r2SCAN+rVV10 run on trigonal SnWTe4 [P3m1] finished: V/N = 29.4 Å^3/atom
MEAM (force field) run on TiAl3-type Pt3V, ε_[110] = -3%, uniaxial finished: V/N = 14.3 Å^3/atom; vs measured: unstrained Pt3V (I4/mmm): volume 14.36 Å³/atom (diffraction)
PET-OMAD-S (machine-learned potential) run on monoclinic Al5P4As [Cm] finished: V/N = 20.9 Å^3/atom
PET-OMAD-S (machine-learned potential) run on orthorhombic molybdenum digermanide, ε_[100] = +2.4%, uniaxial finished: V/N = 15.6 Å^3/atom; vs measured: unstrained MoGe2 (Pnma): volume 15.65 Å³/atom (diffraction)
DFT-PBEsol run on rhombohedral GaIn2Sc2N5 [R3m] finished: V/N = 11.4 Å^3/atom
LAK run on tetragonal Hf2LaKO6 [I-42m] finished: V/N = 13.8 Å^3/atom
DFT-PBE run on zinc blende niobium nitride finished: V/N = 13.5 Å^3/atom; vs measured: NbN (Fm-3m): volume 10.52 Å³/atom (diffraction)
MACE-MPA-0 (machine-learned potential) run on B2 ZnMn [Pm-3m], -1.6% equibiaxial strain in (001) finished: V/N = 13.8 Å^3/atom; vs measured: unstrained ZnMn (Pm-3m): volume 14.47 Å³/atom (diffraction)